Simulation summary

Compound & Space group & System & Method & Remark & Volume [Å³/atom] & experiment \\
\hline
trigonal ZrSeS & No. 164 & - & r2SCAN+D3(BJ) & - & 24.1 & - \\
tetragonal BaY$_2$S$_2$ & No. 139 & - & SevenNet-l3i5 (machine-learned potential) & doubtful: it relaxed to a cell whose proportions differ from the given one's by over 8% & 27.7 & - \\
trigonal CsScMnI$_6$ & No. 149 & under biaxial strain of +3% in the (0001) plane & PBEsol & - & 45.8 & - \\
TiWAlC & P-6m2 & - & PET-MAD-S 1.6 (machine-learned potential) & - & 13.4 & - \\
trigonal PbMg$_2$Se$_2$Te & No. 156 & - & PET-OMAD-S (machine-learned potential) & - & 24.6 & - \\
triclinic C$_{26}$H$_{34}$N$_4$ & No. 2 & external pressure of 2 GPa & PET-OMat-S+D3(BJ) (machine-learned potential) & - & 7.1 & C26H34N4 (P-1) at ambient pressure: volume = 8.30 Å³/atom (173 K, diffraction) \\
Cu2SnAs2 & I-42d & - & r2SCAN & - & 20.5 & - \\
Sc3InAl2N6 & Amm2 & +2.4% uniaxial strain along [010] & r2SCAN & - & 10.9 & - \\
trigonal NbWCo$_{10}$ & No. 149 & external pressure of 4.5 GPa & r2SCAN & - & 11.4 & - \\
cubic Sr$_6$TaS$_8$ & No. 225 & - & LDA & - & 26.1 & - \\
monoclinic Ag$_5$Pd$_3$ & No. 10 & - & MACE-MPA-0 (machine-learned potential) & - & 16.9 & - \\
PbHg4S5 & I4/mmm & at 0.5 GPa & PET-OMat-S (machine-learned potential) & - & 22.6 & - \\
trigonal KNaMnCl$_6$ & No. 149 & - & HISS & - & 28.9 & - \\
orthorhombic Sr$_6$ZnGa & No. 65 & - & SevenNet-l3i5 (machine-learned potential) & - & 43.3 & - \\
cubic USi$_3$ (uranium trisilicide) & No. 221 & - & r2SCAN & - & 16.1 & volume = 16.36 Å³/atom (diffraction) \\
FeSi-type chromium monogermanide & - & parallel spins & optB86b-vdW & - & 13.4 & - \\
trigonal Sn$_3$SeTe$_2$ & No. 164 & 17% unlike-species pairs, P$\bar{3}$m1 ordering & PBEsol & - & 29.2 & - \\
tetragonal MgHf$_3$N$_4$ & No. 139 & +1.5% axial strain in the [001] direction & PET-MAD-S 1.6 (machine-learned potential) & - & 11.4 & - \\
rhombohedral Sc$_4$AgGa$_2$In & No. 166 & external pressure of 16 GPa & PBEsol & - & 16.9 & - \\
monoclinic Cd$_3$Zn$_4$SSe$_6$ & No. 8 & - & Stillinger-Weber (force field) & - & 24.3 & - \\
cubic perovskite lanthanum gallium oxide & - & - & r2SCAN+D3(BJ) & - & 11.6 & LaGaO3 (Pnma): volume = 11.74 Å³/atom (diffraction) \\
UPt2P2 & P4/nmm & - & HSE06 & - & 17.1 & - \\
Bi2Te3 & Fdd2 & - & PBEsol & - & 34.2 & Bi2Te3 (R-3m): volume = 33.95 Å³/atom (diffraction) \\
Sr9Cd4Bi9 & Pbam & - & r2SCAN+D3(BJ) & - & 34.3 & - \\
Fe2Pt3Ni2 & Cm & -1% biaxial strain in the (010) plane & EAM (force field) & - & 12.2 & - \\
anatase titanium(IV) oxide & - & - & mBEEF & - & 11.4 & volume = 11.36 Å³/atom (diffraction) \\
TiRh4Al5 & P4/mmm & - & PET-OMAD-S (machine-learned potential) & - & 13.7 & - \\
C10F8 & P21/c & at 0.5 GPa & rVV10 & - & 11.6 & C10F8 (P21/c) at ambient pressure: volume = 11.76 Å³/atom (100 K, diffraction) \\
Co3Pt4Cu5 & P3m1 & - & EAM (force field) & - & 12.7 & - \\
KBaSb & P-62m & - & MS2 & - & 40.7 & - \\
trigonal W$_2$Mo$_2$CrN$_5$ & No. 156 & external pressure of 10 GPa & PBEsol & - & 9.4 & - \\
tetragonal Ta$_5$WV$_4$ & No. 123 & - & PBEsol & - & 15.6 & - \\